{"compound": "Ti2TaMoC4", "space_group": "P2/m", "method": "DFT-PBEsol", "volume [Å3/atom]": 10.2}
{"compound": "LiSbO₃", "space_group": "No. 161", "method": "r2SCAN, at 0 K, by one route", "Ps [μC cm⁻²]": 33.3}
{"compound": "Mg₇Dy", "space_group": "No. 63", "method": "DFT (r2SCAN)", "mass density [g/cm³]": 2.91, "density of states at the Fermi energy [per eV per atom]": 0.521}
{"compound": "Be₂GeSiN₄", "space_group": "No. 4", "method": "hybrid DFT (HSE06)", "calculated band gap [eV]": 6.09}
{"compound": "tetragonal SnO", "method": "DFT-PBEsol", "volume [Å3/atom]": 17.2, "experimental value": "volume = 17.46 Å³/atom (diffraction)"}
{"compound": "PtCaTe₂Cl₂", "space_group": "No. 164", "method": "hybrid DFT (HSE06)", "assured HSE06 electron DOS effective mass [m_0]": 2.27, "smallest HSE06 direct gap between the first and second conduction bands near the band edge (up to 5 eV) [eV]": 0.54}
{"compound": "MnNiBiTlO₆", "space_group": "No. 7", "method": "DFT (r2SCAN)", "incompressibility [GPa]": 181}
{"compound": "Fe₂BiGdO₆", "space_group": "No. 31", "method": "DFT (r2SCAN)", "shear modulus [GPa]": 77, "tensile modulus [GPa]": 202}